Calculated properties

α-Ga$_{2}$O$_{3}$ [R$\bar{3}$c] (uniaxially strained by +4.5% along [1$\bar{1}$00], zero transverse strain) was studied in HSE06 hybrid DFT, where its calculated band gap equals 4.04 eV. Measurements on unstrained Ga2O3 (α, corundum, R-3c) find a band gap of 5.1 eV.
Within HSE06 hybrid DFT, KNO$_{2}$ [Imm2] is found to have a calculated band gap of 4.52 eV.
the vanadium tungsten silicide V$_{6}$WSi [Pm$\bar{3}$] was studied in HSE06 hybrid DFT, where its calculated band gap equals 0.00 eV.
CdGaSbSe [R3m] was studied in r2SCAN meta-GGA, where its calculated band gap equals 0.56 eV.
Within HISS+SOC, the yttrium indium oxide YInO$_{3}$ [Pnma] (under an applied pressure of 3 GPa) is found to have a calculated band gap of 5.48 eV. Experimentally, YInO3 (P63cm) at ambient pressure has a band gap of 3.8 eV (powder, diffuse reflectance edge).
HfRhCuSi2 [F222] was studied in PBEsol+DMFT, where its calculated band gap equals 0.00 eV.
wurtzite BeS (under an applied pressure of 4 GPa) was studied in HSE06 hybrid DFT, where its calculated band gap equals 4.52 eV. In experiments on BeS (F-43m) at ambient pressure, the band gap is 5.5 eV.
Within r2SCANh, RbTaF6 [Fm-3m] (+3% uniaxial strain along [111]) is found to have a calculated band gap of 8.29 eV.
Within DFT (PBEsol), Al$_{8}$P$_{5}$Sb$_{3}$ [Pm] (at the lattice parameters of Ga$_{8}$P$_{5}$Sb$_{3}$) is found to have a calculated band gap of 0.33 eV.
the strontium calcium telluride SrCaTe$_{2}$ [R$\bar{3}$m] was studied in r2SCAN meta-GGA, where its calculated band gap equals 2.04 eV.
Within PBEsol+DMFT, the vanadium telluride V$_{3}$Te$_{4}$ [P6$_{3}$/m] is found to have a calculated band gap of 0.00 eV.
Within HSE06 hybrid DFT, the Zr-Rh-Zn compound ZrRh$_{2}$Zn [Fm$\bar{3}$m] is found to have a calculated band gap of 0.00 eV.